DFT results

According to revPBE0, CuAuCdGeTe4 (I-4) (on the lattice of CuAuCdSiTe4) has a calculated smallest direct gap of 1.025 eV.
According to PET-OMAD-S (machine-learned potential), Y₆P₃Te₂S (C2/m, #12) has a formation energy of -1.7 eV/atom.
At the HSE06 level, Ga₂ZnGeN₄ (I4̄2m, #121) (same cell size and shape as ZnAl₂GeN₄) shows a calculated smallest direct gap of 3.327 eV. Experimentally, unstrained Ga2ZnGeN4 (alloy, P63mc) has a band gap of 3.02 eV.
At the r2SCAN level, NiPtCo₄ (P6/mmm, #191) (P = 9 GPa) (remark: without LO-TO splitting) shows a highest zone-center phonon of 311 cm-1.
According to GW (G0W0 from PBEsol), Ba2Nb2O7 (C2/m) (+1.5% uniaxial strain along [010]) has a calculated band gap of 5.7 eV.
At the rVV10 level, YK₂O₆I (Fm3̄m, #225) (+3% biaxial strain parallel to (001)) shows a lowest optical phonon at the zone centre (negative if imaginary) of 75.91 cm⁻¹.
At the PBEsol level, Zn₂RbBO₃Br₂ (R32, #155) shows a calculated smallest direct gap of 3.884 eV. Experiment gives Zn2RbBO3Br2 (R32) an optical gap of 5.79 eV (UV absorption edge).
According to LDA, SnZnAgCuS₄ (I4̄, #82) has a volume of 20 Å³/atom.
At the r2SCAN+rVV10 level, WSc₂Y₄O₁₂ (P1, #1) (remark: doubtful) shows an electron effective mass of 4.05 m_e.
According to HSE06, RhAlW₂ (Pmm2, #25) has a formation energy of -0.1 eV/atom.
According to HSE06, BaSr2CaSe4 (P2/m) (-3% uniaxial strain along [100], other dimensions held) has a calculated band gap of 2.8 eV.
According to HSE06, In₃Sc₂Sr (P4/mmm, #123) has a calculated band gap of 0.0 eV.
At the SevenNet-l3i5 (machine-learned potential) level, Tl₂SnSe₂O₈ (R3̄m, #166) shows a shear modulus (Hill average) of 2.85 GPa, a Young's modulus (Hill average) of 8.11 GPa, an elastic constant C11 of 36.22 GPa, an elastic constant C12 of 31.99 GPa, an elastic constant C13 of 8.21 GPa and an elastic constant C33 of 16.59 GPa.
According to MVS, ScLiSeTe (P3m1, #156) has an electron effective mass of 1.11 m_e.
According to SevenNet-0 (machine-learned potential), NiRh₂Mo₃ (P6̄m2, #187) has a shear modulus (Hill average) of 19.24 GPa, a Young's modulus (Hill average) of 56.00 GPa, an elastic constant C11 of 231.2 GPa, an elastic constant C12 of 228.8 GPa, an elastic constant C13 of 153.2 GPa and an elastic constant C33 of 369.9 GPa.
According to mBEEF, NiIrSi₂ (Pmn2₁, #31) (remark: doubtful: it includes the strain energy of another functional's geometry) has a formation energy of -0.6 eV/atom.
According to HSE06, Zn₄MgSe₂Te₃ (R3m, #160) (same cell size and shape as MgCd₄Se₂Te₃) has a calculated band gap of 1.0 eV.
According to HSE06, BeZnTeSe (Cc) has a density of 5.178 g/cm³, a mean distance to the nearest neighbour of 2.359 Å, a lattice constant a of 8.030 Å, a lattice constant b of 8.030 Å, a lattice constant c of 6.836 Å and a β of the conventional cell of 125.2 °.
According to HSE06+D3(BJ), IrTeCl (P3m1, #156) has an electron effective mass of 0.69 m_e.
According to r2SCAN, Zn₂Pd₄La (I4/mmm, #139) has a volume of 17 Å³/atom.
At the optB86b-vdW level, ZnLiNaTe₂ (P3m1, #156) shows an electron effective mass of 0.11 m_e.
At the LDA level, WLiRbO₄ (I4̄, #82) ([001] axis strained uniaxially by -2.4%) shows a volume of 17 Å³/atom.
According to DD-RSH-CAM, MgSrO₄ (C2, #5) has a calculated smallest direct gap of 7.884 eV.
According to r2SCAN, AuNaC₂ (P6̄m2, #187) has a mean electronic relative permittivity of 3.939, a long-wavelength refractive index (mean over directions) of 1.985 and a birefringence (extraordinary less ordinary index) of 0.876.